DFT results

## β-cristobalite silicon(IV) oxide (I4̄2d, No. 122), +3% (100) biaxial strain
non-SCC DFTB (tight binding) results
V/N: 15 Å³/atom
measured: unstrained SiO2 (P3121): volume 12.62 Å³/atom (diffraction)

## GeSi2 (Imm2)
PBEsol results
V/N: 21 Å³/atom